| Compound | Space group | Case | Theory | Remark | Result | measured |
|---|---|---|---|---|---|---|
| In2S3 | R-3c | - | r²SCAN+rVV10 | - | ΔHf -0.83 eV per atom | In2S3 (SOL-A): formation enthalpy -85 kcal/mol (298 K) |
| Ge3 Pb1 Si1 Sn7 | P3m1 | - | PET-MAD-S 1.6 (machine-learned potential) | - | atomic volume 31.4 Å^3/atom | - |
| LaAlGe (lanthanum aluminum germanide) | P6/mmm | same cell size and shape as LaGaGe | GGA-PBEsol | - | resistivity ρ at 300 K 48.3 μΩ cm | unstrained LaAlGe (body-centred tetragonal, LaPtSi type, I41md): resistivity 68 μΩ cm (single crystal, 300 K) |
| Ga3 In3 Sb8 Y2 | P3m1 | - | GGA-PBEsol | - | ΔHf -0.16 eV per atom | - |
| As2 S1 Sc3 | Immm | under 20 GPa | HISS | - | density of electronic states g(E) within roughly 0.2 eV on either side of the Fermi level 0.183 states/eV per atom | - |
| Cu1 Pd1 | P-6m2 | - | CHGNet 0.3.0 (machine-learned potential) | - | atomic volume 13.8 Å^3/atom | Cu1 Pd1 (Pm-3m): volume 13.34 Å³/atom (diffraction) |
| Al3 Cu1 Ge2 Y3 | P-62m | - | MS2 | - | ΔHf -0.72 eV per atom | - |
| Hf1 Mo2 N4 Zr1 | P2/m | - | PET-MAD-S 1.6 (machine-learned potential) | without LO-TO splitting | highest optical phonon frequency at Γ 563 1/cm | - |
| La5 O9 Sc1 | Cm | - | GGA-PBEsol | - | atomic volume 15.5 Å^3/atom | - |
| Mo6 Ta4 Ti1 Zr1 | C2/m | - | GGA-PBEsol | - | density of electronic states g(E) within roughly 0.4 eV on either side of the Fermi level 0.995 states/eV per atom; Voigt–Reuss–Hill shear modulus 53.05 GPa; Young's modulus (Voigt–Reuss–Hill average) 147.2 GPa; Poisson's ratio (Hill) 0.388; polycrystalline longitudinal elastic wave velocity vl 4.884 km s⁻¹; transverse elastic wave velocity in the polycrystal 2.090 km s⁻¹ | - |
| ZnNbPt2 | P4/mmm | on the lattice of MgNbPt2 | GGA-PBEsol | - | frequency of the lowest Γ-point optical mode (negative values denote imaginary frequencies) 81.99 1/cm | - |
| F6 Pd1 Ru1 | R-3 | - | HSE | - | maximum local spin moment 1.720 μ_B | - |